First-principles data

When ZrB2 (P6/mmm) at ambient pressure is measured, the volume is 10.18 Å³/atom (diffraction). AlB2-type ZrB2 (pressure: 10 GPa) was studied in DFT-r2SCAN, where its cell volume per atom equals 10 A^3/atom. In the lab, unstrained LiC (Immm) shows a volume of 11.99 Å³/atom (diffraction). LiC [Immm, orthorhombic] (+1.6% equibiaxial strain in (001)) was studied in DFT-PBEsol, where its cell volume per atom equals 12 A^3/atom. In experiments on unstrained AlN (P63mc), the volume is 10.43 Å³/atom (diffraction). Within r²SCAN+rVV10, AlN (-1% equibiaxial strain in (0001)) is found to have a cell volume per atom of 10 A^3/atom. Within DFT-PBEsol, beta-LiAl [Fd-3m, cubic] (-2% equibiaxial strain in (001)) is found to have a cell volume per atom of 15 A^3/atom. NiCuRu [P3m1, trigonal] was studied in DFT-r2SCAN, where its cell volume per atom equals 12 A^3/atom. WC-type HfS was studied in optB88-vdW, where its cell volume per atom equals 17 A^3/atom. Experiment gives unstrained ZnS (F-43m) a volume of 19.09 Å³/atom (diffraction). Within MACE-MPA-0 (machine-learned potential), zinc-blende ZnS [F-43m, cubic] (uniaxially strained by -1.5% along [111]) is found to have a cell volume per atom of 20 A^3/atom. CsCl-type TaMo was studied in MACE-MPA-0 (machine-learned potential), where its cell volume per atom equals 17 A^3/atom. As measured, unstrained Y2C (R-3m) has a volume of 22.71 Å³/atom (diffraction). Y2C [R-3m, rhombohedral] (+1.5% equibiaxial strain in (0001)) was studied in DFT (LDA), where its cell volume per atom equals 22 A^3/atom. In the lab, unstrained SnO2 (P42/mnm) shows a volume of 11.91 Å³/atom (diffraction). Within TPSS, rutile SnO2 [P4_2/mnm, tetragonal] (+0.75% equibiaxial strain in (001)) is found to have a cell volume per atom of 12 A^3/atom. Experiment gives HfB2 (P6/mmm) a volume of 9.90 Å³/atom (diffraction). Within DFT-PBE, AlB2-type HfB2 [P6/mmm, hexagonal] is found to have a cell volume per atom of 10 A^3/atom. When TaGa3 (I4/mmm) is measured, the volume is 16.05 Å³/atom (diffraction). TaGa3 [I4/mmm, tetragonal] was studied in DFT-r2SCAN, where its cell volume per atom equals 16 A^3/atom. Experiment gives unstrained Ca3BN3 (P4/mmm) a volume of 14.78 Å³/atom (diffraction). Within MS2, Ca3BN3 [P4/mmm] (-2.4% biaxial strain in the (001) plane) is found to have a cell volume per atom of 14 A^3/atom. Measurements on NiB (Cmcm) at ambient pressure find a volume of 8.02 Å³/atom (diffraction). Within PET-OMat-S (machine-learned potential), CrB-type NiB (pressure: 3 GPa) is found to have a cell volume per atom of 8 A^3/atom. Measurements on ScRu (Pm-3m) find a volume of 16.43 Å³/atom (diffraction). B2 ScRu [Pm-3m, cubic] was studied in PET-MAD-S 1.6 (machine-learned potential), where its cell volume per atom equals 16 A^3/atom. Experiment gives Na2Se (Fm-3m) a volume of 26.31 Å³/atom (diffraction). Within PBE+D3(BJ), antifluorite Na2Se is found to have a cell volume per atom of 25 A^3/atom. TiNbAl2 [I4/mmm, tetragonal] was studied in DFT-PBE, where its cell volume per atom equals 16 A^3/atom. cubic perovskite KMgCl3 was studied in vdW-DF-cx, where its cell volume per atom equals 25 A^3/atom. Experimentally, unstrained PbSe (Fm-3m) has a volume of 28.71 Å³/atom (diffraction). Within PET-MAD-S 1.6 (machine-learned potential), rock-salt PbSe (uniaxially strained by -3% along [001]) is found to have a cell volume per atom of 29 A^3/atom. K2WCl6 [Fm-3m, cubic] was studied in DFT-r2SCAN, where its cell volume per atom equals 26 A^3/atom. Experimentally, ScAs (Fm-3m) at ambient pressure has a volume of 20.39 Å³/atom (diffraction). Within DFT-PBE, rock-salt ScAs [Fm-3m] (at 4 GPa) is found to have a cell volume per atom of 20 A^3/atom. In experiments on SiC (P63mc) at ambient pressure, the volume is 10.34 Å³/atom (diffraction). Within DFT-PBEsol, wurtzite SiC (pressure: 6 GPa) is found to have a cell volume per atom of 10 A^3/atom. In experiments on ZrIr3 (Pm-3m), the volume is 15.29 Å³/atom (diffraction). L12 ZrIr3 [Pm-3m] was studied in DFT (LDA), where its cell volume per atom equals 15 A^3/atom. Measurements on unstrained FeSe2 (Pnnm) find a volume of 16.51 Å³/atom (148 K, diffraction). ferroselite (FeSe2) (-2.4% equibiaxial strain in (100)) was studied in PET-MAD-S 1.6 (machine-learned potential), where its cell volume per atom equals 16 A^3/atom.